Task: estimate the HSE06+D3 result for GaTeCl (space group Pnnm).
Answer: calculated direct band gap 3.17 eV, ρ 4.65 g/cm³ and ΔE vs. competing phases -44 meV/atom
When GaTeCl (phase not stated) is measured, the density is 4.17 g/cm³.

Q: What does r2SCAN+rVV10 give for trigonal KSc₂Te₃ (space group P-3m1, no. 164)?
A: The V/N is 29.5 Å3/atom.

Task: estimate the r2SCAN+rVV10 result for triclinic Li₂Cd₃GeTe₃Se₂S (space group P1, no. 1).
Answer: magnetization M 0.00 μ_B/atom

Q: What does HSE06 give for hexagonal yttrium oxide sulfide (space group P-3m1, no. 164)?
A: The formation energy from the elements is -3.38 eV atom⁻¹.

Q: What does Boltzmann equation in r2SCAN give for tetragonal Ag₂CdSiTe₄ (space group I-4, no. 82) (temperature: 300)?
A: The average lattice thermal conductivity at room temperature from the Boltzmann transport equation with r2SCAN is 1.02 W/(m K), the lowest principal lattice thermal conductivity at room temperature from the phonon Boltzmann equation with r2SCAN force constants is 1.02 W/(m K), the ratio of maximum to minimum directional lattice thermal conductivity at room temperature from the Boltzmann transport equation with the r2SCAN functional is 1.01, the average relative linewidth ⟨Γ/ω⟩ at room temperature from the r2SCAN phonon Boltzmann equation is 4.94 % and the wave-like tunneling fraction of the lattice thermal conductivity at room temperature from the Boltzmann transport equation with r2SCAN is 9.00 %.

Task: estimate the r2SCANh result for antifluorite dimagnesium stannide.
Answer: magnetization M 0.00 μ_B/atom

Q: What does PBE0 give for rutile HfO2 (space group P42/mnm)?
A: The V/N is 12.6 Å3/atom.
Measurements on HfO2 (P21/c) find a volume of 11.53 Å³/atom (diffraction).

Q: What does r2SCAN+rVV10 give for monoclinic Na₂SbAsSe₄ (space group C2, no. 5)?
A: The magnetization M is 0.00 μ_B/atom.